DFT results

When rhombohedral Ba2 Br6 K1 Tl1 (space group R3) is calculated with HSE, the theoretical minimum vertical band gap is 5.200 eV.
We ran r²SCAN+SOC on trigonal Al1 As6 In5 (space group P3m1) (uniaxial strain ∥ [1-100]: -1.5%) and found that its theoretical minimum vertical band gap is 0.276 eV.
We ran r²SCAN+D3(BJ) on tetragonal K1 Na1 S1 (space group P4/nmm) and found that its theoretical minimum vertical band gap is 2.460 eV.
When rhombohedral Ag1 Al2 Sc3 Se8 (space group R3m) is calculated with LDA, the theoretical minimum vertical band gap is 0.246 eV.
When CdGa4P4Se (space group R3m) (-1% uniaxial strain along [0001]) is calculated with DD-r²SCANH, the theoretical minimum vertical band gap is 2.272 eV.
When Ba2Sr2AsSbI2 (space group P2/m) (on the lattice of Ba2Sr2AsSbBr2) is calculated with PBEsol+D3(BJ), the theoretical minimum vertical band gap is 0.957 eV.
We ran DD-RSH-CAM on trigonal Al2 B1 P3 (space group P3m1) (uniaxial strain ∥ [0001]: +1%) and found that its theoretical minimum vertical band gap is 2.049 eV.
We ran LDA on WTe2 (space group R3m) (+1.5% biaxial strain in the (0001) plane) and found that its theoretical minimum vertical band gap is 1.056 eV.
We ran evGW0@r²SCAN on trigonal Ir1 K1 S2 (space group P3m1) and found that its theoretical minimum vertical band gap is 2.064 eV.
We ran HSE on orthorhombic Hg1 Mg6 O7 (space group Immm) and found that its theoretical minimum vertical band gap is 3.216 eV.
We ran GGA-PBEsol on monoclinic Hf1 K2 Pb1 Te4 (space group P2/m) (under 0.5 GPa) and found that its theoretical minimum vertical band gap is 0.364 eV.
When rhombohedral Ag2 Cl6 Cs1 Y1 (space group R-3) is calculated with GW (G₀W₀@HSE06), the theoretical minimum vertical band gap is 5.968 eV.
We ran HSE on cubic O1 Rb6 Te2 (space group Fm-3m) and found that its theoretical minimum vertical band gap is 2.087 eV and its harmonic mean of the directional hole effective masses is 0.709 m0.
When zinc-blende BP is calculated with HSE, the theoretical minimum vertical band gap is 4.380 eV. When BP (F-43m) is measured, the smallest direct gap is 4.25 eV (film, photo- and electroreflectance).
When VNO5 (space group P4/nmm) is calculated with rVV10, the theoretical minimum vertical band gap is 1.341 eV.
When CsGaSe2-mC16 (fixed CsAlSe2 cell) is calculated with HSEsol, the theoretical minimum vertical band gap is 3.449 eV.